Calculated properties

According to HSEsol, rhombohedral Cs₂K₂ZnP₂ in R-3m, #166 (-0.75% equibiaxial strain in (11-20)) has a calculated band gap of 1.54 eV.
According to PET-MAD-S 1.6 (machine-learned potential), hexagonal NbVN₂ in P-6, #174 has a Hill-averaged shear modulus G_H of 222.6 GPa, a Hill Young's modulus E_H of 525.5 GPa, a second-order elastic constant C11 of 557.4 GPa, a second-order elastic constant C12 of 140.3 GPa, a second-order elastic constant C13 of 84.40 GPa and a second-order elastic constant C33 of 745.1 GPa.
At the DFT-r2SCAN level, tetragonal Zn₄O₃S in I-42m, #121 (under an applied pressure of 4 GPa) shows an ε_s of 9.2.
At the WC level, L12 TiPt₃ in Pm-3m, #221 (+2% uniaxial deformation along [111]) shows a DOS within ~0.2 eV of E_F of 0.450 states/eV per atom and a mean carrier speed at the Fermi energy of 2.456 10⁵ m/s.
According to DFT-HSE06, monoclinic Ba₂SrCaS₄ in P2/m, #10 has a ΔH_f of -2.29 eV per atom.
According to DFT-r2SCAN, Pb4CdS3Se2 in I4mm (+2.25% biaxial strain in the (110) plane) has a strain energy per atom of 9.257 meV per atom and an average in-plane stress (σ_xx + σ_yy)/2 (tensile > 0) of 2.219 GPa.
According to DFT-r2SCAN, YScIn2N4 in Cm has a calculated smallest direct gap of 1.718 eV.
At the DFT-PBEsol level, orthorhombic ScTiNO₂ in I2₁2₁2₁, #24 shows a volume per atom of 10.6 Å^3/atom.
According to DFT-r2SCAN, Ti6HfAl in P-6m2 (+1% biaxial strain in the (0001) plane, other dimensions held) (remark: without LO-TO splitting) has a maximum zone-center phonon frequency (no LO-TO splitting) of 272 1/cm.
According to PET-OMat-S (machine-learned potential), monoclinic Ba₃Sr₂CaSi₂Cl₄ in C2, #5 has a ΔH_f of -1.49 eV per atom.
At the DFT-r2SCAN level, monoclinic LiN₃ (lithium azide) in C2/m, #12 shows a lattice constant a of 5.541 Å, a b-axis lattice constant of 3.295 Å, a cell parameter along the c axis of 4.849 Å, a mass per unit volume of 1.901 g cm⁻³, a mean distance to the closest neighbouring atom of 1.423 Å and a mean Li–neighbor distance (6 nearest neighbors) of 2.237 Å. Measurements on it find a = 5.627, b = 3.319, c = 4.979 Å (on the paper's own axes) and a density of 1.83 g/cm³ (monoclinic).
According to DFT-HSE06, triclinic Mg₄Hg₂Te₃S₃ in P1, #1 has a calculated smallest direct gap of 1.903 eV.
According to DFT-HSE06, zinc-blende boron phosphide in F-43m, #216 (-0.8% uniaxial deformation along [001]) has a calculated band gap of 1.79 eV. As measured, unstrained BP (adamantine, F-43m) has a band gap of 2.0 eV (300 K).
At the DFT-HSE06 level, trigonal RbLiPtF₆ in P312, #149 (remark: without LO-TO splitting) shows a maximum zone-center phonon frequency (no LO-TO splitting) of 609 1/cm.
At the LAK level, trigonal FrK₂F₃ in P-3m1, #164 shows a calculated band gap of 5.87 eV.
According to DD-r²SCANH, CdZn2S3 in Cc has a calculated band gap of 3.36 eV.